DFT results

In experiments on InS (Pnnm), the band gap is 1.9 eV (single crystal, 300 K, optical measurements).
Task: estimate the PBE0 result for InS [C2/m].
Answer: calculated band gap 2.1 eV

Q: What does GGA-PBEsol give for PdMnS2 [Pmm2] (remark: not the ground state)?
A: The density of states within about 0.2 eV of the Fermi level is 0.507 states/eV per atom, the spin polarisation near the Fermi level is -44.03 % and the largest spin moment on one atom is 3.533 μB.

Q: What does r²SCAN give for BaScInSi2 [Cmmm] (under biaxial strain of +2.4% in the (001) plane)?
A: The density of states within about 0.2 eV of the Fermi level is 0.414 states/eV per atom.

Q: What does GGA-PBE give for GeSnC2 [R3m] (uniaxial [0001] strain of +2.4%, laterally clamped)?
A: The density of states within about 0.2 eV of the Fermi level is 0.102 states/eV per atom, the energy relative to the unstrained cell is 7.247 meV/atom and the uniaxial stress, positive in tension is 6.199 GPa.